First-principles data

Ge<sub>8</sub>S<sub>3</sub>Se<sub>4</sub>Te (Pm) was studied in MS1, where its computed largest energy gap near the Fermi level equals 0.994 eV and its computed energy separation between the highest filled and lowest empty states equals 0.994 eV.
Within GW (G0W0@r2SCAN), the lithium gold oxide Li<sub>5</sub>AuO<sub>4</sub> (C2/m) is found to have a computed largest energy gap near the Fermi level of 4.764 eV and a computed energy separation between the highest filled and lowest empty states of 4.764 eV.
Within DD-RSH-CAM, neutral interstitial hydrogen (H<sub>i</sub>) in rubidium silver telluride RbAg<sub>3</sub>Te<sub>2</sub> (P-3m1) (36-atom cell) (remark: doubtful) is found to have a computed largest energy gap near the Fermi level of 1.615 eV.
Neutral antisite tin on the zinc sublattice (Sn<sub>Zn</sub>) (site 1 of 2) in Zn<sub>2</sub>SnSiN<sub>4</sub> (I-4) (40-atom cell) was studied in CAM-B3LYP (remark: doubtful), where its computed largest energy gap near the Fermi level equals 2.986 eV.
Within LDA, a cadmium substitutional on zinc (Cd<sub>Zn</sub>) (site 3 of 6) in zinc selenide ZnSe (Cm) (1 in 18) is found to have a computed largest energy gap near the Fermi level of 0.999 eV and a computed energy separation between the highest filled and lowest empty states of 0.999 eV. In experiments on undoped ZnSe (zincblende, F-43m), the band gap is 2.67 eV.
Within HSE06, a scandium substitutional on yttrium (Sc<sub>Y</sub>) in beta-Y<sub>2</sub>Si<sub>2</sub>O<sub>7</sub> (25% Sc) is found to have a computed largest energy gap near the Fermi level of 6.678 eV and a computed energy separation between the highest filled and lowest empty states of 6.678 eV.
Within DD-RSH-CAM, an indium substitutional on silicon (In<sub>Si</sub>) (site 2 of 2) in α-Si<sub>3</sub>N<sub>4</sub> (1 in 12) (remark: doubtful: the run may have ended in a false, metastable or unconverged electronic or spin state) is found to have a computed largest energy gap near the Fermi level of 4.399 eV and a computed energy separation between the highest filled and lowest empty states of 0.000 eV. Measurements on undoped Si3N4 (P31c) find an optical gap of 5.6 eV (powder, diffuse reflectance edge).
Within HSE06, a rhodium substitutional on gallium (Rh<sub>Ga</sub>) in chalcopyrite AgGaSe<sub>2</sub> (I-42d) (1 in 10) is found to have a computed largest energy gap near the Fermi level of 0.442 eV and a computed energy separation between the highest filled and lowest empty states of 0.111 eV. In the lab, undoped AgGaSe2 (I-42d) shows a band gap of 1.83 eV.